Simulation summary

r2SCAN meta-GGA gives a Se dopant on an As site (site 1 of 2) in As2B3Sb (P3m1) (1/8 substitution) a unit-cell edge length a of 3.519 angstrom, a cell length c of 8.557 angstrom, an average distance from the impurity site to the 4 nearest atoms of 2.196 angstrom and a change in average atomic volume of 0.659 %. rVV10 gives AlBN2 (P-6m2) a unit-cell edge length a of 2.887 angstrom, a cell length c of 6.540 angstrom, a theoretical density of 2.315 g cm⁻³, a mean nearest-neighbor separation of 1.667 angstrom and a N–neighbour distance averaged over the 3 closest atoms of 1.667 angstrom. DFT (PBEsol) gives CPV2 MAX phase a unit-cell edge length a of 3.034 angstrom and a cell length c of 10.81 angstrom. As measured, it has a = 3.08, c = 10.91 Å. DFT (PBE) predicts that a two-dimensional structure of GaSb3Se4Te2 has a unit-cell edge length a of 4.127 angstrom, a cell length b of 6.709 angstrom and a geometric thickness (center to center of the outermost atoms) of 8.048 angstrom. DFT (PBE) predicts that ordered Ge0.5Si2Sn0.5C2 (Cm) has a unit-cell edge length a of 5.717 angstrom, a cell length b of 3.302 angstrom and a cell length c of 14.27 angstrom. DFT (PBE) gives elemental silicon a unit-cell edge length a of 5.470 angstrom, a theoretical density of 2.279 g cm⁻³, a mean nearest-neighbor separation of 2.369 angstrom and a Si–neighbour distance averaged over the 4 closest atoms of 2.369 angstrom. Measurements on it find a = 5.428 Å and a density of 2.33 g/cm³ (cubic, 298 K). DFT (PBE) gives an Au dopant on a Pb site in ordered PbZr0.5Ti0.5O3 (I4mm) (1/8 substitution) a unit-cell edge length a of 5.789 angstrom, a cell length c of 8.369 angstrom, an average distance from the impurity site to the 4 nearest atoms of 2.201 angstrom and a change in average atomic volume of -1.646 %. DFT (PBE) predicts that Ni2B (I4/mcm) has a unit-cell edge length a of 4.974 angstrom and a cell length c of 4.267 angstrom. As measured, it has a = 4.991, c = 4.247 Å (XRD).